We ran PBEsol+DMFT on MgHfPd2 (Fm-3m) (+2% equibiaxial strain in (111)) and found that its maximum long-time d-shell magnetic moment in the paramagnetic phase is 0.015 μ_B, its highest instantaneous on-site magnetic moment of the d electrons is 0.713 μ_B and its quasiparticle mass enhancement 1/Z is 1.007.

When B1 ZrN (-2.4% equibiaxial strain in (111)) is calculated with r2SCAN-L, the DOS near EF (about ±0.2 eV) is 0.326 states/eV per atom, the average vF is 9.805 10⁵ m/s and the mean in-plane stress (negative in compression) is -11.01 GPa.

We ran r²SCAN on monoclinic WP2 (uniaxial strain ε = +1.5% along [100]) and found that its unit cell dimension a is 8.610 Å, its b-axis lattice constant is 3.186 Å, its lattice parameter c is 7.468 Å, its crystallographic density Dx is 9.170 g/cm³, its average nearest-neighbor distance is 2.398 Å and its shortest P nearest-neighbour distance is 2.206 Å. Experiment gives WP2 (alpha, monoclinic OsGe2-type, C2/m) a = 8.49, b = 3.162, c = 7.456 Å (single crystal, single-crystal X-ray diffraction, on the paper's own axes). Experiment gives unstrained WP2 (α, C2/m) a density of 9.3 g/cm³.

When KAuSe2 (P4/mbm) (-3% equibiaxial strain in (100)) is calculated with optB88-vdW, the atomic volume is 26.5 Å³/atom. In the lab, unstrained KAuSe2 (P4/mbm) shows a volume of 27.16 Å³/atom (diffraction).

When Ta6AlSn (Pm-3) is calculated with BEEF-vdW, the DOS near EF (about ±0.2 eV) is 1.347 states/eV per atom.

When NbW2Mo5 (I4/mmm) is calculated with r²SCAN, the ab-plane electron-phonon resistivity at 300 K is 4.624 micro-ohm cm, the c-axis electron-phonon resistivity at 300 K is 4.595 micro-ohm cm, the e-ph coupling constant is 0.279 and the average distance an electron travels between collisions at 300 K is 18.37 nm.

We ran optPBE-vdW on ZnSnSb2 (I-42d) and found that its atomic volume is 33.2 Å³/atom.

When In2GaSb3 (I-4m2) is calculated with PET-OMAD-S (machine-learned potential), the bulk modulus B is 44 GPa.

We ran HSE06 on PdIn2F6 (Fm-3m) and found that its theoretical lowest direct band-gap energy E_dir is 1.714 eV.

When ScInPbI6 (P312) is calculated with PBEsol (remark: without LO-TO splitting), the highest Γ-point phonon frequency is 194 cm⁻¹.

We ran r²SCAN on ScZr2N3 (P-3m1) (at the lattice parameters of YZr2N3) (remark: without LO-TO splitting) and found that its highest Γ-point phonon frequency is 472 cm⁻¹.

When Sn3S5Te (P31m) is calculated with rVV10, the formation energy per atom is -0.41 eV/atom.